Computed values

1. rhombohedral InS (space group R-3m, rhombohedral): HSE06+D3(BJ) calculated E_g (direct) 1.651 eV [experiment: InS (Pnnm): smallest direct gap 2.45 eV (single crystal, 290 K, electroreflectance)]
2. LuO2 (space group Immm): SOGGA11-X calculated E_g (direct) 7.409 eV
3. rhombohedral GeSi7 (space group R3m, rhombohedral): HSE06 calculated E_g (direct) 2.061 eV
4. rhombohedral Mg2Hg5S7 (space group R3m, rhombohedral), +4.5% shear strain between [0001] and [1-100]: HSE06 calculated E_g (direct) 0.985 eV, E_strained − E_unstrained 2.615 meV/atom, shear stress 0.748 GPa
5. Al2NP (space group Pmc21): B3LYP calculated E_g (direct) 2.169 eV
6. tetragonal SbOBr (space group P4/nmm, tetragonal): rev-vdW-DF2 calculated E_g (direct) 1.914 eV
7. RbAgGaF5 (space group Pmmm), on the lattice of RbKGaF5: HSE06 calculated E_g (direct) 5.225 eV
8. cubic Si3As4 (space group P-43m, cubic): rev-vdW-DF2 calculated E_g (direct) 0.556 eV
9. monoclinic LiHSe (space group Cc, monoclinic), -1.6% uniaxial strain along [001]: PBEsol calculated E_g (direct) 2.568 eV
10. monoclinic AuAlS2 (space group C2/c, monoclinic): r2SCAN calculated E_g (direct) 1.587 eV
11. hexagonal YHBrI (space group P63mc, hexagonal), +1% uniaxial strain along [0001]: RS-DDH calculated E_g (direct) 4.802 eV
12. monoclinic Ca2LaTaO6 (space group C2/m, monoclinic): HISS calculated E_g (direct) 5.925 eV
13. tetragonal CaZn3Te4 (space group P-4m2, tetragonal): MS-B86bl calculated E_g (direct) 1.421 eV
14. rhombohedral WTe2 (space group R3m, rhombohedral), -1.5% biaxial strain in the (0001) plane: HSE06 calculated E_g (direct) 1.656 eV
15. tetragonal MgScNO (space group P4/mmm, tetragonal), +2.4% uniaxial strain along [001], other dimensions held: HSE06 calculated E_g (direct) 1.986 eV
16. trigonal AlAg2InO4 (space group P-3m1, trigonal): HSE06 calculated E_g (direct) 3.020 eV
17. SrCd3S4 (space group P4/mmm): AK13 calculated E_g (direct) 1.769 eV
18. MgTlO6Br (space group P312), on the lattice of MgTlO6I: HSE06 (remark: doubtful) calculated E_g (direct) 1.074 eV
19. cubic Hf3TiRh4P4 (space group P-43m, cubic): HSE06 calculated E_g (direct) 1.891 eV
20. tetragonal B4P2AsSb (space group P-4m2, tetragonal): HISS calculated E_g (direct) 1.785 eV, reciprocal of the direction-averaged inverse hole effective mass 0.248 m₀, Voigt–Reuss–Hill shear modulus 147.7 GPa, E_Hill 336.5 GPa, elastic stiffness coefficient c11 369.0 GPa, elastic stiffness coefficient c12 21.43 GPa
21. InGa5Sb6 (space group R3), +2% biaxial strain in the (0001) plane, other dimensions held: r2SCAN0 calculated E_g (direct) 1.066 eV
22. cubic KAgRbIrH6 (space group F-43m, cubic): MS1 calculated E_g (direct) 2.710 eV
23. monoclinic CdPb5Se6 (space group C2/m, monoclinic): SOGGA11-X calculated E_g (direct) 2.747 eV
24. tetragonal Al4PAs2Sb (space group P-4m2, tetragonal), on the lattice of Ga4PAs2Sb: HSE06 calculated E_g (direct) 1.653 eV
25. tetragonal Mg5ZnO6 (space group P-4m2, tetragonal), at 1.5 GPa: PBEsol calculated E_g (direct) 2.410 eV
26. monoclinic AlBN2 (space group Cm, monoclinic), at 4.5 GPa: r2SCAN+rVV10 calculated E_g (direct) 4.120 eV
27. CdZnHg2STe3 (space group Amm2): HSE06 calculated E_g (direct) 0.668 eV
28. trigonal TlPbGaF6 (space group P3, trigonal): HSE06 calculated E_g (direct) 5.723 eV
29. rhombohedral MgGaAlO4 (space group R3m, rhombohedral): evGW@r2SCAN calculated E_g (direct) 6.095 eV
30. trigonal Al3As2Sb (space group P3m1, trigonal): r2SCAN calculated E_g (direct) 1.212 eV
31. trigonal Sr2CdI6 (space group P-31m, trigonal), at 4.5 GPa: HSE06+D3 calculated E_g (direct) 3.003 eV
32. tetragonal Au2ZnCl4 (space group I-42m, tetragonal): HISS+SOC calculated E_g (direct) 2.632 eV, reciprocal of the direction-averaged inverse hole effective mass 1.271 m₀